Computed values

When C$_{6}$H$_{6}$Se$_{4}$ [P2$_{1}$] (at 1.5 GPa) is calculated with r2SCAN+D3(BJ) (remark: doubtful), the directional harmonic mean hole mass ⟨1/m$_{h}$*⟩⁻¹ is 1.465 mₑ.
We ran HSE06 on CsNaHgBi [R3m] (remark: doubtful: it includes the strain energy of another functional's geometry) and found that its ΔH$_{f}$ is -0.27 eV/atom.
In the lab, unstrained SnO2 (P42/mnm) shows a band gap of 3.6 eV (300 K, optical). We ran HSE06 on SnO$_{2}$ [Fd-3m] (-3.6% uniaxial strain along [110], other dimensions held) and found that its calculated VBM–CBM gap is 3.81 eV.
When scheelite-type KTcO4 [I41/a] (+1.6% biaxial strain in the (001) plane, other dimensions held) is calculated with PBEsol (remark: without LO-TO splitting), the highest phonon wavenumber at q = 0 (without LO–TO splitting) is 920 cm-1.
We ran PET-OMAD-S (machine-learned potential) on ordered Ta$_{1.5}$Nb$_{0.5}$O$_{3}$ [P-1] (+2.4% uniaxial strain along [100], other dimensions held) and found that its E(ε) − E(0) is 6.332 meV per atom and its uniaxial stress (+ tensile, − compressive) is 6.228 GPa.
When BeHg$_{3}$S$_{4}$ [R3m] is calculated with PET-OMAD-S (machine-learned potential), the ΔH$_{f}$ is -0.32 eV/atom.
We ran r²SCAN on Ruddlesden-Popper Ba$_{2}$SnO$_{4}$ [I4/mmm] (-1% uniaxial strain along [110]) (remark: doubtful) and found that its directional harmonic mean hole mass ⟨1/m$_{h}$*⟩⁻¹ is 1.823 mₑ.
When ZnO (+1.2% biaxial strain in the (10-10) plane) is calculated with PET-OMat-S+D3(BJ) (machine-learned potential), the E(ε) − E(0) is 2.009 meV per atom and the mean in-plane stress σ$_{∥}$ (positive = tensile) is 2.191 GPa.
We ran HSE06 on CsAuSe$_{2}$ [P4/mbm] (at 1.5 GPa) and found that its calculated E$_{g}$ (direct) is 2.146 eV and its directional harmonic mean hole mass ⟨1/m$_{h}$*⟩⁻¹ is 0.996 mₑ.
When Fe$_{3}$Co$_{2}$Pt$_{4}$Ni$_{3}$ [P2/m] is calculated with HSE06, the net spin moment is 1.55 μB/atom.
When Ta$_{2}$Ir$_{3}$Co$_{3}$ [Pm] (on the lattice of Mo2Ir3Co3) is calculated with r²SCAN, the calculated VBM–CBM gap is 0.00 eV.
When Mg$_{3}$Hg$_{3}$Se$_{2}$Te$_{4}$ [P3m1] is calculated with HSE12s, the calculated E$_{g}$ (direct) is 0.829 eV.